formula; space group; theory; result; lab value
Pb3Ti2O7; Imm2, orthorhombic; r²SCAN, averaged at 300 K; average hole effective mass 0.86 m_e; -
PdPb2; Fm-3m, cubic; DFT-PBEsol; calculated E_gap 0.00 eV; PdPb2 (C16, I4/mcm): band gap = 0 eV (a metal, no gap)
A-type Y2O3; P-3m1, trigonal; DFT-HSE06; calculated E_gap 5.75 eV; Y2O3 (cubic, Ia-3): band gap = 5.6 eV
KGe2I5; I4/mcm; r²SCAN+rVV10; enthalpy of formation -0.60 eV atom⁻¹; -
Tl2CaO2; P-3m1, trigonal; DFT-r2SCAN; "m_h* along the heaviest direction 3.06 m_e; m*_DOS,h 8.28 m_e; VB1–VB2 splitting at the VBM 0.94 eV; minimum splitting between the top two valence bands near the VBM 0.34 eV"; -
Rb6(TeO3)TeF2; R3m, rhombohedral; DFT-HSE06; calculated E_gap 3.13 eV; -
Mg6SbPN2; I4/mmm; DD-r²SCANH with spin-orbit coupling; lowest direct band-to-band transition energy minus band gap in DD-r2SCANH 0.00 eV; -
NiTeO4; P21/c, monoclinic; DFT-HSE06; calculated min. direct gap 2.59 eV; -
Ag2BaSe2; P-3m1, trigonal; DFT-HSE06; calculated E_gap 1.61 eV; -
TiVSi4; F222, orthorhombic; DFT-r2SCAN; "maximum zone-center phonon frequency without the nonanalytic correction 471 cm-1; wavenumber of the softest optical phonon 194 cm-1; RMS phonon frequency 298 cm-1"; -
Ta2MoB2; P4/mbm, tetragonal; DFT-r2SCAN; atomic volume 12.1 A^3/atom; -
Sr2BiTaO6; P21/c; DD-r²SCANH with spin-orbit coupling; calculated E_gap 3.45 eV; -
In3VSe4; I-43m; PBE, averaged at 300 K; average hole effective mass 1.62 m_e; -
KSi4(SeH)3Se7; P-1, triclinic; r²SCAN+rVV10; atomic volume 25.3 A^3/atom; -
CaY2SbPo2; P-3m1, trigonal; r²SCAN+rVV10, from the Fermi surface; average unscreened plasma frequency 3.01 eV; -
HBO2; Cc, monoclinic; r²SCAN+D4; atomic volume 6.8 A^3/atom; HBO2 (P21/c): volume = 8.88 Å³/atom (diffraction)